Computed values

r²SCAN run on CaN2 (space group I4/mmm) finished: largest atomic moment = 0.25 μB, magnetisation = 0.00 T, lead of parallel spins over the best other order = -43 meV per magnetic atom
r²SCAN run on Mg3CoO4 (magnesium cobalt oxide) (space group Pm-3m) finished: largest atomic moment = 2.46 μB, magnetisation = 0.00 T
r2SCAN+rVV10 run on Mn3ReO6 (manganese rhenium oxide) (space group P2_1/c) finished: largest atomic moment = 4.02 μB, magnetisation = 0.10 T, size of the spin polarisation at Fermi level = 53 %, lead of parallel spins over the best other order = -58 meV per magnetic atom [experiment: ordered moment = 4.5 μB (for Mn, 10 K, powder neutron diffraction)]
r²SCAN run on Ra3BiMn3N3 (space group Fmmm) finished: largest atomic moment = 3.55 μB, magnetisation = 0.00 T, lead of parallel spins over the best other order = -666 meV per magnetic atom
r2SCAN+U run on CsFe2F7 (cesium iron fluoride) (space group Cmmm) finished: largest atomic moment = 4.03 μB, magnetisation = 0.00 T, lead of parallel spins over the best other order = -124 meV per magnetic atom
PBE run on B2 iron rhodium finished: largest atomic moment = 3.14 μB, magnetisation = 0.00 T, size of the spin polarisation at Fermi level = 0.0 %, lead of parallel spins over the best other order = -65 meV per magnetic atom [experiment: ordered moment = 3.3 μB (CsCl type, for Fe, antiferromagnetic phase, neutron diffraction), saturation moment per atom = 1.85 μB (CsCl-type, polycrystal, 52.0 at.% Rh; high-temperature ferromagnetic phase, extrapolated to 0 K, magnetization)]
r²SCAN run on KCoCrF6 (potassium cobalt chromium fluoride) (space group F-43m) finished: largest atomic moment = 2.61 μB, magnetisation = 0.57 T, lead of parallel spins over the best other order = 13 meV per magnetic atom
r2SCAN+rVV10 run on Ca2CrReO6 (calcium chromium rhenium oxide) (space group R-3) finished: largest atomic moment = 2.20 μB, magnetisation = 0.10 T, size of the spin polarisation at Fermi level = 100 %, lead of parallel spins over the best other order = -169.1 meV per magnetic atom
r²SCAN run on CeCu2Si2 (cerium copper silicide) (space group I4/mmm) finished: largest atomic moment = 0.80 μB, magnetisation = 0.00 T, size of the spin polarisation at Fermi level = 0.0 %, lead of parallel spins over the best other order = -7 meV per magnetic atom [experiment: ordered moment = 0.1 μB (for Ce, spin-density wave, stoichiometric, approximate, neutron scattering)]
r²SCAN run on Ni3Cl8 (space group P-3m1) finished: largest atomic moment = 1.72 μB, magnetisation = 0.00 T
r²SCAN run on double perovskite Pr2FeCrO6 (remark: 4f moments left out) finished: largest atomic moment = 3.86 μB, magnetisation = 0.20 T, lead of parallel spins over the best other order = -57 meV per magnetic atom
r²SCAN run on lithium nitridoferrate(III) (space group Pm) finished: largest atomic moment = 3.27 μB, magnetisation = 0.00 T, lead of parallel spins over the best other order = -469.1 meV per magnetic atom
r²SCAN run on Gd3AlO6 (gadolinium aluminum oxide) (space group Cmc2_1) finished: largest atomic moment = 6.86 μB, magnetisation = 0.60 T, lead of parallel spins over the best other order = -3 meV per magnetic atom
r²SCAN run on TiMn6Ga2Ge4 (titanium manganese gallium germanide) (space group P6/mmm) finished: largest atomic moment = 2.50 μB, magnetisation = 0.80 T, size of the spin polarisation at Fermi level = 20 %
r2SCAN+U run on K2Mn2O3(SeO3)2 (space group R3m) finished: largest atomic moment = 2.60 μB, magnetisation = 0.00 T, lead of parallel spins over the best other order = -62 meV per magnetic atom
r²SCAN run on Ti2Ni3Be intermetallic (space group P6_3/mmc) finished: largest atomic moment = 0.51 μB, magnetisation = 0.27 T, size of the spin polarisation at Fermi level = 27 %, lead of parallel spins over the best other order = 18 meV per magnetic atom